First-principles data

Q: What does HSE06@PBE give for Sr2OCl2 (Cmmm)?
A: The calculated bandgap is 5.07 eV.

Task: estimate the hybrid DFT (HSE06) result for trigonal InAl₂P₃ (P3m1, no. 156) (at 6 GPa).
Answer: calculated bandgap 1.81 eV

Task: estimate the DFT (r2SCAN) result for hexagonal WMoS₂Se₂ (P6̄m2, no. 187).
Answer: calculated bandgap 0.61 eV
As measured, WMoS2Se2 (alloy, P63/mmc) has an optical gap of 1.74 eV (nanostructure, UV-Vis absorbance).

Q: What does RPBE give for rhombohedral Zr₃Sn₃N₈ (R3, no. 146)?
A: The calculated bandgap is 1.05 eV.